compound; symmetry; case; functional; remark; top optical phonon [cm⁻¹]; experiment
monoclinic AlCuTe2; No. 6; at 0.5 gigapascals; DFT (LDA); without LO-TO splitting; 357; -
tetragonal InCuSiS4; No. 82; -; MACE-MPA-0 (machine-learned potential); without LO-TO splitting; 493; -
tetragonal PdNiTi2; No. 99; -; hybrid DFT (HSE06); without LO-TO splitting; 302; -
cubic Cu3SbS4; No. 215; -; DFT-PBEsol; without LO-TO splitting; 312; Cu3SbS4 (I-42m): highest zone-centre phonon = 340 cm⁻¹ (nanostructure, micro-Raman)
A15 IrMo3; -; -; HSE12; without LO-TO splitting; 225; -
tetragonal Zn2NbTi; No. 123; -; DFT-PBEsol; without LO-TO splitting; 291; -
Mg2ZnN2; I4/mmm; at 8 GPa; DFT-PBEsol; without LO-TO splitting; 755; -
monoclinic NiCuGe3O8; No. 8; -2.25% biaxial strain in (100), no Poisson relaxation; hybrid DFT (HSE06); without LO-TO splitting; 797; -
rhombohedral AuLaO2; No. 166; -; DFT (r2SCAN); without LO-TO splitting; 639; -
LaFBr2; P63/mmc; +1.5% uniaxial strain along [11-20]; PBEsol+D3(BJ); "doubtful: it relaxed to a cell whose proportions differ from the given one's by over 8%; without LO-TO splitting"; 342; -
ZnHfO3; R3c; -; MACE-MPA-0 (machine-learned potential); "doubtful; without LO-TO splitting"; 723; -
cubic perovskite TaRbO3; -; -; r²SCAN+D3(BJ); without LO-TO splitting; 494; -
monoclinic In4AsPSb2; No. 8; shear strain of +2.4% between the [010] and [100] directions; DFT-PBEsol; without LO-TO splitting; 299; -
tetragonal AlIn3P4; No. 121; using the In3AlAs4 cell parameters; PET-OMat-S (machine-learned potential); without LO-TO splitting; 335; -
B19 VPt; Pmma; -; DFT-PBEsol; without LO-TO splitting; 266; -
trigonal Al2TaTi5C4; No. 164; -; MACE-MPA-0 (machine-learned potential); without LO-TO splitting; 657; -